Simulation summary

crystal & space group & functional & compression modulus [GPa] & measured \\
\hline
Mg$_3$NSn & Pm-3m & DFT (r2SCAN) & 81 & - \\
Ba$_7$BiCu$_4$Ir$_4$O$_{24}$ & P1 & r2SCAN+U & 115 & - \\
monoclinic Bi$_2$O$_3$ & - & DFT (r2SCAN) & 54 & bulk modulus = 85.4 GPa (alpha, monoclinic, powder, 300 K, high-pressure synchrotron XRD) \\
Cl$_{48}$GdLaPb$_7$Th$_7$ & P3 & r2SCAN+rVV10 & 20 & - \\